Computed values

CrO3 [Ama2, #40]; r2SCAN+D3(BJ); lattice parameter a: 5.722 angstrom; lattice parameter b: 8.303 angstrom; c: 4.688 angstrom; vs measured: a = 5.743, b = 8.557, c = 4.789 Å (diffraction, on the paper's own axes)
AlN(10-10), 13.5 Å thick; PBEsol; VBM depth below vacuum: 5.72 eV; vs measured: AlN (P63mc): ionisation energy = 9.5 eV (air-exposed epitaxial film, unchanged after sputter and anneal, synchrotron ARUPS)
beta-Nb3Br8; PBE+D3(BJ) (remark: doubtful: the gap is so narrow that the bands may be crossed or inverted); theoretical lowest direct band-gap energy E_dir: 0.062 eV; vs measured: optical gap = 0.37 eV (layer-dimerized low-temperature phase, single crystal, FTIR transmission spectroscopy)
ilmenite-type ZnTiO3, Sc(Ti), 1 of 8 replaced; PBE; lattice parameter a: 5.148 angstrom; c: 14.05 angstrom; doped-site bond distance d_avg, averaged over the 6 nearest neighbours: 2.114 angstrom; change in average atomic volume: 0.927 %
TaWS2Se2 [P-6m2, #187], Sc(Ta), 1 of 4 replaced; PBE+D3(BJ); lattice parameter a: 3.303 angstrom; c: 12.45 angstrom; doped-site bond distance d_avg, averaged over the 6 nearest neighbours: 2.614 angstrom; change in average atomic volume: 1.494 %
Cs4CdAsP [R3m, #160], Bi(Cd), 1 of 4 replaced; PBEsol; M_tot per cell: 1 Bohr magnetons; largest single-site spin moment (m_max): 0.108 Bohr magnetons
M'-YTaO4 [P2/c], (010) surface, 16.6 Å film; PBE; VBM depth below vacuum: 7.53 eV
MoSnSi(0001) [P3212, #153], 7.0 Å thick; vdW-DF-cx; workfunction: 4.20 eV
NiTiCl6 [R3, #146], sheet, thickness of 2 layers; PBE+D3(BJ); VBM depth below vacuum: 6.94 eV
1T-TiSe2, sheet, 1 layer thick; PBE+D3(BJ); E_form: -1.00 eV/atom
Zr2CN [R-3m, #166], V(N)[0], 28-atom supercell, elemental reference states; PET-MAD-S 1.6 (machine-learned potential); defect formation enthalpy ΔH_f: 3.46 eV
In2AlNSb2(11-20) [P3m1, #156], 8.3 Å thick; optB88-vdW (remark: doubtful: it includes the strain energy of another functional's geometry); surface energy σ: 0.27 J/m²
SrFCl(11-20) [P63/mmc, #194], 6.2 Å thick; HSE06@PBE; VBM depth below vacuum: 7.35 eV
AlInGa2Zn2O8 [Pm, #6]; PBE (remark: doubtful: it includes the strain energy of another functional's geometry); E_form: -1.78 eV/atom
Cd3SSe2(001) [Immm, #71], 5.9 Å thick; PBEsol; theoretical bandgap: 0.00 eV
YNiAl [P-62m, #189]; r2SCAN+rVV10; theoretical bandgap: 0.00 eV